Simulation summary

Task: estimate the HSE06 hybrid DFT result for rhombohedral BiSbSe₂Te (R3m) (-0.75% biaxial strain parallel to (0001)).
Answer: theoretical direct band gap 0.706 eV
As measured, unstrained BiSbSe2Te (tetradymite solid solution, R-3m) has a band gap of 0.3 eV (77 K, scanning tunneling spectroscopy).

Q: What does HSE06@PBE give for LiNbO3-type ZnSnO3 (R3c)?
A: The theoretical direct band gap is 3.133 eV.
When it is measured, the band gap is 3.4 eV.

Q: What does DFT (PBEsol) give for berlinite (AlPO₄) (-4.5% strain along the [11-20] axis, no transverse cell relaxation)?
A: The theoretical direct band gap is 5.826 eV.

Q: What does HSE06 hybrid DFT give for rhombohedral Ga₄P₂AsSb (R3m)?
A: The theoretical direct band gap is 0.195 eV.

Q: What does DFT (PBEsol) give for monoclinic Sc₄AlN₅ (C2/m) (remark: doubtful: the gap is so narrow that the bands may be crossed or inverted)?
A: The theoretical direct band gap is 1.229 eV.

Q: What does HSE06@PBE give for cubic Mg₃ZnO₄ (P-43m)?
A: The theoretical direct band gap is 4.313 eV.

Q: What does GW (G0W0 from PBEsol) give for rhombohedral InGaAl₂Se₆ (R3)?
A: The theoretical direct band gap is 0.998 eV.

Task: estimate the DFT-LDA result for monoclinic Mg₂CdIn₂SiO₈ (Cm).
Answer: theoretical direct band gap 1.462 eV

Task: estimate the r2SCAN meta-GGA result for PbSn4Te5 (I4/mmm) (+3% biaxial strain in the (100) plane, other dimensions held).
Answer: theoretical direct band gap 0.413 eV

Q: What does HSE06@PBE give for orthorhombic SnSiO₄ (Cmmm) (-1% uniaxial strain parallel to [001])?
A: The theoretical direct band gap is 3.714 eV.

Task: estimate the PBE+D3(BJ) result for trigonal In₇GaTeSe₇ (P3m1).
Answer: theoretical direct band gap 0.162 eV

Q: What does PBEsol+D3(BJ) give for rhombohedral ZnSiO₃ (R32) (+2% biaxial strain parallel to (0001))?
A: The theoretical direct band gap is 3.262 eV.